Computed values

[PBE] L12 PtFe3: atomic volume = 13.1 Å³ per atom [measured: volume = 12.97 Å³/atom (diffraction)]
[PBEsol] AlPtTa6 (Pm-3): atomic volume = 17.0 Å³ per atom
[PBEsol] CdMgSSe (Pmm2), uniaxial strain ∥ [010]: -1%: atomic volume = 25.3 Å³ per atom
[PBEsol] ordered Cd0.5Zn0.5S (P-4m2): atomic volume = 21.9 Å³ per atom